PdHf2 in No. 139 by PBEsol => basal-plane resistivity due to electron-phonon scattering at 300 K 14.93 μΩ-cm, ρph(300 K) along c 16.84 μΩ-cm, electron-phonon coupling strength λ 0.324, mean free path of electrons at 300 K 8.931 nm
ZrHfCN in No. 156, fixed HfNbCN cell by PBEsol => basal-plane resistivity due to electron-phonon scattering at 300 K 25.35 μΩ-cm, ρph(300 K) along c 12.99 μΩ-cm, electron-phonon coupling strength λ 0.432, mean free path of electrons at 300 K 7.774 nm
SrAg5 in P6/mmm by PBEsol => basal-plane resistivity due to electron-phonon scattering at 300 K 9.668 μΩ-cm, ρph(300 K) along c 4.746 μΩ-cm, electron-phonon coupling strength λ 0.241, mean free path of electrons at 300 K 16.56 nm
In2NAs in No. 160 by PBEsol (remark: doubtful) => basal-plane resistivity due to electron-phonon scattering at 300 K 57.55 μΩ-cm, ρph(300 K) along c 118.1 μΩ-cm, electron-phonon coupling strength λ 0.302, mean free path of electrons at 300 K 9.078 nm
AlB2-type hafnium diboride in No. 191, -0.8% strain applied along the [0001] axis by r²SCAN => basal-plane resistivity due to electron-phonon scattering at 300 K 4.594 μΩ-cm, ρph(300 K) along c 5.607 μΩ-cm, electron-phonon coupling strength λ 0.133, mean free path of electrons at 300 K 47.10 nm [measured: unstrained HfB2 (P6/mmm): resistivity 10 μΩ cm; unstrained HfB2 (hexagonal, P6/mmm): resistivity 8.8 μΩ cm (298 K)]
WC-type molybdenum phosphide by r²SCAN => basal-plane resistivity due to electron-phonon scattering at 300 K 12.52 μΩ-cm, ρph(300 K) along c 9.101 μΩ-cm, electron-phonon coupling strength λ 0.278, mean free path of electrons at 300 K 10.65 nm
B2 ScAg in Pm-3m, +1% uniaxial strain along [001] by PBEsol => basal-plane resistivity due to electron-phonon scattering at 300 K 21.64 μΩ-cm, ρph(300 K) along c 22.31 μΩ-cm, electron-phonon coupling strength λ 0.377, mean free path of electrons at 300 K 4.915 nm, frequency of the lowest Γ-point optical mode (negative values denote imaginary frequencies) 176.4 cm^-1
CoPtO2 delafossite, +3% equibiaxial strain in (0001) by PBEsol => basal-plane resistivity due to electron-phonon scattering at 300 K 2.920 μΩ-cm, ρph(300 K) along c 33790 μΩ-cm, electron-phonon coupling strength λ 0.073, mean free path of electrons at 300 K 48.64 nm [measured: unstrained CoPtO2 (R-3m): resistivity 1.82 μΩ cm (in the basal plane, 295 K, ion-beam-patterned bars); unstrained CoPtO2 (delafossite 3R, R-3m): resistivity 1.8 μΩ cm (single crystal, in the basal plane, 295 K, electrical transport)]